First-principles data

DFT-PBEsol gives Bi substituting for Al in V3Al (Pm-3n) (1 in 8) a substitution energy of 0.9 eV.

DFT (LDA) gives a neutral vacancy on the yttrium sublattice in Y2LaMg5 (#139) (relative to the pure elements, supercell of 40 atoms) (remark: doubtful: it includes the strain energy of another functional's geometry) an E_form of 1.5 eV.

DFT-PBEsol gives a (010) slab of GaCsCl3 (#2) (thickness t = 6.6 Å) a surface energy of 0.1 J/m².

PET-OMat-S (machine-learned potential) predicts that IrCu3 (P4/nmm) has an isotropic shear modulus μ (Hill approximation) of 73.32 GPa, a Young's modulus (Voigt–Reuss–Hill average) of 192.6 GPa, an elastic stiffness coefficient c11 of 288.4 GPa, an elastic stiffness coefficient c12 of 112.9 GPa, an elastic stiffness coefficient c13 of 147.6 GPa and an elastic stiffness coefficient c33 of 182.4 GPa.

MACE-MPA-0 (machine-learned potential) gives a neutral vacancy on the silver sublattice in AgAu5 (#123) (in the silver-rich limit, using a cell of 24 atoms) an E_form of 0.7 eV.

vdW-DF-cx gives tantalum incorporated on the hafnium sublattice in HfTe2 (#186) (substituted fraction x = 1/8) (remark: doubtful: it includes the strain energy of another functional's geometry) a substitution energy of 1.8 eV.

TM gives the (001) surface of Fe4Pt3Pd2 (C2/m) (15.3 Å film) (remark: doubtful: it includes the strain energy of another functional's geometry) a surface energy of 2.6 J/m².

HISS predicts that a (100) slab of AgRbO2 (#15) (thickness t = 16.3 Å) has a calculated band gap of 2.9 eV.

DFT-PBEsol gives a (001) slab of wolframite-type MoMgO4 (#13) (thickness t = 4.9 Å) a calculated band gap of 3.7 eV. Experiment gives bulk MoMgO4 (C2/m) a band gap of 4.97 eV (single crystal, optical absorption edge).

SevenNet-l3i5 (machine-learned potential) predicts that Ag substituting for Mg in BaSr2Mg (C2/m) (1 in 8) has a substitution energy of -0.4 eV.

PET-OMat-S (machine-learned potential) gives Pd2ZrSc3 (#123) (remark: without LO-TO splitting) a highest-frequency Γ mode without LO–TO splitting of 237 cm-1.

DFT-PBEsol gives Ga6Fe17Cr (#5) (remark: doubtful) an electronic density of states near the Fermi level (within about 0.4 eV) of 0.834 states/eV per atom, a DOS spin polarization near EF of -8.84 % and a largest local spin magnetic moment μ_spin of 2.184 μ_B.

DFT (r2SCAN) predicts that a (100) slab of Ru2Si (#12) (thickness t = 19.4 Å) has a workfunction of 4.1 eV.

WC predicts that a (100) slab of In4Ag (#87) (thickness t = 10.3 Å) (remark: doubtful: it includes the strain energy of another functional's geometry) has a surface energy of 0.5 J/m².

DFT (r2SCAN) predicts that CuNiTa (#187) has a cell parameter a of 4.162 angstrom, a unit-cell edge length c of 2.632 angstrom, a calculated density of 12.75 g/cm^3, an average distance from each atom to its closest neighbor of 2.479 angstrom and a shortest interatomic distance of 2.403 angstrom.

DFT-PBEsol gives the (001) surface of Ta2WGe6 (C222) (6.7 Å film) a workfunction of 4.3 eV.

DFT (r2SCAN) predicts that HfZrIrNi (F-43m) has a cell parameter a of 6.471 angstrom, a calculated density of 12.76 g/cm^3, an average distance from each atom to its closest neighbor of 2.802 angstrom and a mean separation ⟨d⟩ between nickel and its 8 closest neighbors of 2.802 angstrom.

DFT (r2SCAN) predicts that a (100) slab of MnV2Ti (#71) (thickness t = 7.3 Å) (remark: doubtful) has an electronic density of states near the Fermi level (within about 0.2 eV) of 0.964 states/eV per atom, a DOS spin polarization near EF of 18.00 % and a largest local spin magnetic moment μ_spin of 3.979 μ_B.

DFT-PBEsol gives Ga2Pt2ScCa (#164) a compression modulus of 85 GPa.

DFT-PBEsol predicts that PdRh2Ti3 (#123) has an electronic density of states near the Fermi level (within about 0.2 eV) of 1.328 states/eV per atom, an isotropic shear modulus μ (Hill approximation) of 47.07 GPa, a Young's modulus (Voigt–Reuss–Hill average) of 130.7 GPa, an elastic stiffness coefficient c11 of 247.8 GPa, an elastic stiffness coefficient c12 of 143.7 GPa and an elastic stiffness coefficient c13 of 180.6 GPa.

vdW-DF-cx predicts that K2IrCl2Br4 (C2/m) (remark: doubtful) has an average volume per atom of 28 Å³ per atom.

hybrid DFT (HSE06) gives a (100) slab of Pd8Mn (#139) (thickness t = 8.2 Å) (remark: doubtful: it includes the strain energy of another functional's geometry) a surface energy of 1.6 J/m².

rMS-RPBEl gives gallium incorporated on the silicon sublattice (site 2 of 4) in Mg3Ba2Si4 (#2) (substituted fraction x = 1/16) an electronic density of states near the Fermi level (within about 0.4 eV) of 0.242 states/eV per atom.

rVV10 gives a freestanding sheet of PdLi2I6 (#162) (1-layer) an IP of 6.2 eV.